Computed values

When MgZnTe2 (P-4m2, tetragonal) is calculated with SCAN, the average volume per atom is 31 A^3/atom.
In experiments on LiSbO3 (Pnna), the volume is 10.78 Å³/atom (diffraction). We ran PBE on LiSbO3 (R-3) and found that its average volume per atom is 12 A^3/atom.
We ran CHGNet 0.3.0 (machine-learned potential) on CoAl3 (Pm-3m, cubic) and found that its average volume per atom is 14 A^3/atom.
When Ti6CN5 (P2/m, monoclinic) is calculated with PBEsol, the average volume per atom is 9 A^3/atom.
In the lab, Rb2KInF6 (Fm-3m) shows a volume of 18.78 Å³/atom (298 K, diffraction). When elpasolite Rb2KInF6 is calculated with SevenNet-l3i5 (machine-learned potential), the average volume per atom is 20 A^3/atom.
We ran PET-MAD-S 1.6 (machine-learned potential) on PbMgSe2 (R-3m) (at 1 GPa) and found that its average volume per atom is 24 A^3/atom.
When RuAl5 (Amm2) is calculated with PBEsol, the average volume per atom is 15 A^3/atom.
We ran PBEsol on V2N3 (P-3m1) and found that its average volume per atom is 8 A^3/atom.
When Mg2SSe (P3m1, trigonal) (at 1 gigapascals) is calculated with PBEsol, the average volume per atom is 24 A^3/atom.
We ran PBEsol on PdNiSi2 (Pmn21, orthorhombic) and found that its average volume per atom is 13 A^3/atom.
We ran SevenNet-l3i5 (machine-learned potential) on CaRuO2S (P4/mmm) and found that its average volume per atom is 15 A^3/atom.
We ran PET-MAD-S 1.6 (machine-learned potential) on CaCuP (P63/mmc, hexagonal) and found that its average volume per atom is 18 A^3/atom.
We ran MEAM (force field) on Fe3CoNi2 (P4/mmm, tetragonal) (ε_biax = +2% in the (001) plane) and found that its average volume per atom is 12 A^3/atom.
When BaCaMn2Bi4 (P4mm) (+2% biaxial strain in the (100) plane) is calculated with SevenNet-l3i5 (machine-learned potential) (remark: not the ground state), the average volume per atom is 31 A^3/atom.
When Pb2AlNbO6 (P4/mmm, tetragonal) is calculated with PBE, the average volume per atom is 13 A^3/atom.
When PdNi3Si4 (Pm, monoclinic) (ε_biax = -1% in the (100) plane) is calculated with PET-OMat-S (machine-learned potential), the average volume per atom is 13 A^3/atom.
We ran PBE+D3 on MgZnPI (P3m1, trigonal) (at 2 gigapascals) and found that its average volume per atom is 27 A^3/atom.
When Cd3ZnTe2Se2 (Amm2, orthorhombic) (under uniaxial strain of -3.6% in the [001] direction) is calculated with PBEsol, the average volume per atom is 29 A^3/atom.
Experimentally, unstrained Ag (P63/mmc) has a volume of 17.81 Å³/atom (diffraction). When hcp Ag (P63/mmc) (+1% uniaxial strain along [0001]) is calculated with LDA, the average volume per atom is 16 A^3/atom.
Experimentally, Sb2Te3 (R-3m) has a volume of 31.97 Å³/atom (302 K, diffraction). We ran PET-OMat-S+D3(BJ) (machine-learned potential) on Sb2Te3 (R-3m, rhombohedral) and found that its average volume per atom is 32 A^3/atom.
When Mg2TiSn3O10 (Cm, monoclinic) (ε_biax = +0.75% in the (001) plane) is calculated with MACE-MPA-0 (machine-learned potential), the average volume per atom is 13 A^3/atom.
We ran PET-OMat-S (machine-learned potential) on Ni4GeSi3 (Pm, monoclinic) (ε_biax = +1% in the (001) plane) and found that its average volume per atom is 13 A^3/atom.
We ran LDA on Ti3Zr2N5 (R-3m, rhombohedral) and found that its average volume per atom is 10 A^3/atom.
In experiments on unstrained Si3N4 (P63/m), the volume is 10.40 Å³/atom (295 K, diffraction). When β-Si3N4 (ε_biax = +3.6% in the (0001) plane) is calculated with GFN1-xTB (tight binding), the average volume per atom is 12 A^3/atom.
We ran PBE+D3(BJ) on HfPtSe3Te (P3m1) (-1% biaxial strain in the (0001) plane) and found that its average volume per atom is 23 A^3/atom.
We ran PBE on TaW2CN2 (Amm2, orthorhombic) and found that its average volume per atom is 11 A^3/atom.
When MgZnSe2 (R3m, rhombohedral) (under uniaxial strain of +0.5% in the [11-20] direction) is calculated with PET-OMat-S+D3(BJ) (machine-learned potential), the average volume per atom is 24 A^3/atom.
Experimentally, SnSe (Fm-3m) has a volume of 27.27 Å³/atom (diffraction). When rock-salt SnSe (Fm-3m) is calculated with LDA, the average volume per atom is 26 A^3/atom.
When NbCo2Pt (P4/mmm) is calculated with WC, the average volume per atom is 13 A^3/atom.
When Ba2PbO4 (I4/mmm) at ambient pressure is measured, the volume is 17.44 Å³/atom (diffraction). When Ruddlesden-Popper Ba2PbO4 (at 15 gigapascals) is calculated with PBE, the average volume per atom is 16 A^3/atom.
When Zn2GaAl3O8 (R-3m, rhombohedral) is calculated with PBE, the average volume per atom is 10 A^3/atom.
As measured, CaAl2 (Fd-3m) at ambient pressure has a volume of 21.49 Å³/atom (diffraction). When MgCu2-type CaAl2 (at 2 gigapascals) is calculated with PBE+D4, the average volume per atom is 20 A^3/atom.